Simulation summary

HfP$_{2}$O$_{6}$F$_{2}$ (P$\bar{3}$m1, No. 164), two-dimensional crystal, 3L
functional: HISS+SOC
calculated minimum direct energy gap: 7.851 eV

Rb$_{2}$HgGeSe$_{4}$ (I$\bar{4}$2m, No. 121)
functional: DFT (LDA)
calculated minimum direct energy gap: 1.576 eV

Sc$_{2}$BiSbO$_{8}$ (Cmmm, No. 65)
functional: HISS
calculated minimum direct energy gap: 3.188 eV

CaTl2Br4 (C2/m), (100) surface, 12.2 Å film
functional: DFT-HSE06
calculated minimum direct energy gap: 4.460 eV

In$_{5}$P$_{2}$As$_{3}$ (I$\bar{4}$m2, No. 119), (100)-oriented surface, 6.4 Å thick layer
functional: DFT-HSE06
calculated minimum direct energy gap: 1.553 eV
measured: In5P2As3 (alloy, F-43m): band gap 0.79 eV (film, 77 K, photoluminescence)

Bi$_{5}$SbS$_{3}$Te$_{6}$ (Cm, No. 8), two-dimensional crystal, 2L
functional: r2SCAN+D3(BJ)
calculated minimum direct energy gap: 0.567 eV

BaCaBiBr (R$\bar{3}$m, No. 166)
functional: DFT-HSE06
calculated minimum direct energy gap: 2.449 eV

KBiS$_{2}$ (potassium bismuth sulfide) (P$\bar{3}$m1, No. 164), (10$\bar{1}$0)-oriented surface, 14.0 Å thick layer
functional: sX-LDA
calculated minimum direct energy gap: 2.047 eV
measured: bulk KBiS2 (alloy, Fm-3m): band gap 1.23 eV (diffuse reflectance)

Sc$_{4}$GeO$_{8}$ (C2/m, No. 12), (110)-oriented surface, 8.9 Å thick layer
functional: DFT-PBEsol
calculated minimum direct energy gap: 3.664 eV

GeSi2 (I41/amd), (101) surface, 15.2 Å film, hydrogen-capped
functional: DFT-HSE06
calculated minimum direct energy gap: 1.468 eV

AsNbO4 (P-1), sheet, 2 layers
functional: HISS+SOC
calculated minimum direct energy gap: 4.923 eV
hole conductivity effective mass (directional harmonic mean): 2.189 m0

YInSe3 (R3c), (11-20) surface, 10.6 Å film
functional: DFT-r2SCAN
calculated minimum direct energy gap: 1.565 eV

Sr$_{2}$BiI (R$\bar{3}$m, No. 166)
functional: HSEsol
calculated minimum direct energy gap: 1.477 eV

Na$_{4}$AgI$_{5}$ (R$\bar{3}$m, No. 166), (11$\bar{2}$0)-oriented surface, 6.7 Å thick layer
functional: DFT-HSE06
calculated minimum direct energy gap: 3.314 eV

Zn$_{2}$GaNO$_{2}$ (Cmc2$_{1}$, No. 36)
functional: DFT-HSE06
calculated minimum direct energy gap: 2.602 eV

SrGeV2O8 (C2/m), (100) surface, 12.6 Å film
functional: TPSS
calculated minimum direct energy gap: 1.613 eV

TlAsSe3(100) surface (P2_1, No. 4), 14.3 Å slab
functional: HISS
calculated minimum direct energy gap: 1.689 eV

BaMgY2O5 (Immm), (100) surface, 7.5 Å film
functional: TPSS
calculated minimum direct energy gap: 2.668 eV

RbAlO$_{2}$ (rubidium aluminate) (I$\bar{4}$2d, No. 122), (110)-oriented surface, 15.8 Å thick layer
functional: HSE12s
calculated minimum direct energy gap: 4.581 eV

scheelite-type YVO4 (I41/a)
functional: AM05
calculated minimum direct energy gap: 2.905 eV
measured: YVO4 (I41/amd): band gap 3.7 eV (phosphor host, Eu activated)

ZrTeHI (R3m, No. 160), two-dimensional crystal, 1-layer-thick film
functional: HSE06+D3(BJ)
calculated minimum direct energy gap: 2.419 eV
hole conductivity effective mass (directional harmonic mean): 0.612 m0

YInSe$_{2}$ (R3m, No. 160)
functional: DFT-PBEsol
calculated minimum direct energy gap: 1.533 eV

Ge$_{3}$C$_{2}$ (Imm2, No. 44), (110)-oriented surface, 8.1 Å thick layer
functional: HISS+SOC
calculated minimum direct energy gap: 0.790 eV

CuInS$_{2}$ (copper indium sulfide), film, in (010) orientation,, slab thickness of about 8 Å, surface indexed in the ordered cell
functional: DFT-HSE06
calculated minimum direct energy gap: 1.843 eV